Computed values

BiRhS in P2_13; HSE06 hybrid DFT; theoretical VBM–CBM gap 0.93 eV
Cu2SiSe3 in Imm2; PET-OMAD-S (machine-learned potential); Voigt–Reuss–Hill shear modulus 27.51 GPa; Young's modulus (Voigt–Reuss–Hill average) 73.34 GPa; Poisson's ratio (Hill) 0.333; aggregate compressional wave velocity VP 4.532 km s⁻¹; isotropic aggregate VS 2.269 km s⁻¹; θD from elastic constants 277.7 K
NiCo3Fe2 in P4mm; DFT (PBEsol); density of states N(E) averaged over approximately EF ± 0.2 eV 1.003 states/eV per atom; DOS spin polarization near EF -53.49 %; Voigt–Reuss–Hill shear modulus 82.57 GPa; Young's modulus (Voigt–Reuss–Hill average) 220.0 GPa; elastic stiffness constant C11 399.6 GPa; elastic stiffness constant C12 83.86 GPa
AlBP2 in P3m1, at 1.5 GPa; DFT-LDA; mean atomic volume 15.3 Å^3/atom
CuIrW2 in I4/mmm; r2SCAN meta-GGA; mean atomic volume 14.4 Å^3/atom
Al3Sc2YN6 in P3m1; HSE06 hybrid DFT; theoretical lowest direct bandgap 2.192 eV
Ru2SrP2 in I4/mmm; DFT-LDA; mean atomic volume 17.3 Å^3/atom
VHfCS in P-6m2; PBEsol+SOC; density of states N(E) averaged over approximately EF ± 0.2 eV 0.466 states/eV per atom
Ge4S2SeTe in Cm; PET-OMAD-S (machine-learned potential); bulk modulus B 42 GPa
Zn2Pd2MgBa in P-3m1, (11-20) biaxial strain, ε = +0.5%; HSE06 hybrid DFT; density of states N(E) averaged over approximately EF ± 0.2 eV 0.338 states/eV per atom; strain energy per atom 0.227 meV per atom; half-trace of the in-plane stress tensor (compression negative) 0.373 GPa
Cs6OS2 in P-3m1; optPBE-vdW; mean atomic volume 37.5 Å^3/atom
A15 V3Ge, uniaxial strain ε = -1% along [001]; HSE06 hybrid DFT; mean atomic volume 13.1 Å^3/atom; vs experimental value: unstrained V3Ge (Pm-3n): volume 13.61 Å³/atom (diffraction)
ScLa5O9 in Cm; PET-MAD-S 1.6 (machine-learned potential) (remark: doubtful: the cell and its end members may not have kept one structure); mixing energy relative to Sc2O3 and La2O3 in the C2/m structure 34.74 meV per atom
AgSeO4 in P-1, on the lattice of AgSO4; AM05; density of states N(E) averaged over approximately EF ± 0.4 eV 0.347 states/eV per atom
WMoLa2N6 in Pm; DFT (PBEsol); E_f -1.07 eV/atom
ScAuAg in I4mm; r2SCAN meta-GGA; density of states N(E) averaged over approximately EF ± 0.2 eV 0.349 states/eV per atom; avg. Fermi velocity vF 5.746 10⁵ m/s
GaIn3Se2S2 in R3m, (0001) biaxial strain, ε = -1%; N12-SX; theoretical VBM–CBM gap 1.82 eV
AgCd3 in Cmmm; HSE06 hybrid DFT (remark: without LO-TO splitting); maximum zone-center phonon frequency (no LO-TO splitting) 145 cm^-1
AgIr2La2 in Immm, cell parameters taken from La2Ir2Cu; DFT (PBEsol); density of states N(E) averaged over approximately EF ± 0.2 eV 0.655 states/eV per atom; Drude ħω_p (rms average over x, y and z) 4.172 eV; ⟨ρλ⟩ (orientational average) 14.36 10⁻¹⁶ Ω m²
ScBr2Cl in C2/m; r2SCAN+D3(BJ) (remark: doubtful); average electron effective mass 1.64 m₀
Ru6ZrSi4 in P-6m2; r2SCAN+rVV10; theoretical VBM–CBM gap 0.00 eV
Sr2SnO4 in P21/m, on the lattice of Sr2GeO4; DFT (PBEsol); theoretical lowest direct bandgap 2.770 eV; vs experimental value: unstrained Sr2SnO4 (Cmce): optical gap 4.6 eV (roughly, at an unstated temperature, by optical absorption)
rock-salt TiN in Fm-3m, (001) in-plane biaxial strain of +1.5%, no out-of-plane cell relaxation; r2SCAN+D3(BJ); resistivity–mean free path product in the basal plane 6.155 10⁻¹⁶ Ω m²; (ρλ)_c 6.007 10⁻¹⁶ Ω m²; strain energy per atom 9.943 meV per atom; half-trace of the in-plane stress tensor (compression negative) 10.73 GPa
BaCdIn3 in I-4m2; r2SCAN meta-GGA; unit-cell edge length a 4.878 Å; unit cell dimension c 12.37 Å; volumetric mass density 6.704 g/cm3; average nearest-neighbor distance ⟨dNN⟩ 3.070 Å; shortest Ba–neighbor distance in the first coordination shell 3.733 Å; longest Ba bond length in the first coordination shell 3.939 Å